compound, symmetry, case, theory, result, experiment
calcium tin iodide (CaSnI4), C2/m, (100) slab, r2SCAN meta-GGA, surface formation energy 0.02 J/m2, -
hexagonal gallium(II) telluride, P63/mmc, -, Boltzmann equation in r²SCAN+rVV10, "ratio of coherence conductivity κc to total lattice thermal conductivity κL at 300 K (BTE with the r2SCAN functional) 0.00 %; ratio of largest to smallest principal lattice thermal conductivity at 300 K from the phonon Boltzmann equation at the r²SCAN level 10.00; lowest directional κL at 300 K (r2SCAN, phonon BTE) 1.80 W/m-K; mean fractional phonon linewidth at T = 300 K from r²SCAN Boltzmann transport calculations 0.60 %; orientation-averaged phonon thermal conductivity at 300 K from r²SCAN Boltzmann transport calculations 12.57 W/m-K", "GaTe (C2/m): thermal conductivity 8 W/(m K) (single crystal, 300 K, laser flash)"
scandium hafnium oxide (Sc4Hf3O12), P-1, (112) slab, r2SCAN meta-GGA, surface formation energy 1.02 J/m2, -
manganese iron boride (MnFeB), C2/m, (001) slab, r2SCAN meta-GGA, vacuum work function 3.87 eV, -